According to r2SCAN + spin-orbit coupling, PbFCl-type lanthanum fluoride selenide has a r2SCAN gap with the coupling of 1.51 eV. In the lab, it shows a band gap of 2.3 eV (powder, diffuse reflectance).
According to r2SCAN+U+rVV10, FeTeBr7 (P1, triclinic) has a band centre from the valence band top (filled shells, Br 4p) of -1.50 eV.
According to r2SCAN, SrAu3Al2 (Pnma) has a shear modulus of 31.9 GPa, a Young's modulus of 84.8 GPa, a Poisson ratio of 0.33, a density of 9.68 g/cm³, a hydrostatic bulk modulus of 83.2 GPa and a universal anisotropy index of 0.16.
According to r2SCAN, CsGa2P5O16 (Pc, monoclinic) has a hole mass (at 3° from c) of 7.2 m_e and a hole mass (along b) of 10 m_e.
At the r2SCAN level, Hf4PdAu (P4/mmm, tetragonal) shows an interband ε2 (0.5 eV) of 50, an interband ε2 (0.75 eV) of 45, an interband ε2 (1 eV) of 36, an interband ε2 (1.25 eV) of 26, an interband ε2 (1.5 eV) of 23 and an interband ε2 (2 eV) of 24.
According to r2SCAN, YScMg4Zn2 (P-4m2) has a shear modulus of 34.9 GPa, a Young's modulus of 86.1 GPa, a Poisson ratio of 0.23, a density of 3.64 g/cm³, a hydrostatic bulk modulus of 53.8 GPa and a universal anisotropy index of 1.1.
According to r2SCAN, VPd12Sb3 (P4/mmm, tetragonal) has a sizes of spin moments (with spin-orbit coupling, V) of 1.99 μB.
According to HSE06, Ag6SeF12 (R-3, rhombohedral) has a computed band gap of 0.00 eV.
According to r2SCAN, NbFeRhPt (Pmmm, orthorhombic) has a colour CIELAB (L*) of 84, a colour CIELAB (a*) of -1, a colour CIELAB (b*) of 2 and a colour CIELAB (C*) of 2.
According to r2SCAN, Tm15S22 (C2/m, monoclinic) has a nearest neighbours (Tm–S) of 2.57 Å.
According to r2SCAN, La6CoIrPt2 (R3) has a states at the Fermi level per eV per atom of its element (La 5d) of 0.71, a states at the Fermi level per eV per atom of its element (La 4f) of 0.072, a states at the Fermi level per eV per atom of its element (Co 3d) of 0.31, a states at the Fermi level per eV per atom of its element (Ir 5d) of 0.14 and a states at the Fermi level per eV per atom of its element (Pt 5d) of 0.073.
According to r2SCAN, Rb3Pd2F7 (I4/mmm, tetragonal) has an energy of formation of -2.27 eV per atom.
At the r2SCAN level, Ba4LaZr3O12 (Im-3m, cubic) shows a reflectance (450 nm) of 10 %, a reflectance (550 nm) of 9 %, a reflectance (633 nm) of 7 % and a reflectance (650 nm) of 7 %.
According to r2SCAN, RhGaGe (Ima2, orthorhombic) has a mean Bader charge (Rh) of -0.69 e, a mean Bader charge (Ga) of 0.51 e and a mean Bader charge (Ge) of 0.18 e.
At the r2SCAN+rVV10 level, C15H15FN4O4 (P-1, triclinic) shows a volume of 9.1 Å³ per atom.
At the HSE06 level, C3H9ClOPdS (P21/c, monoclinic) shows a computed least direct gap of 4.15 eV and a computed band gap with spin-orbit coupling of 4.13 eV.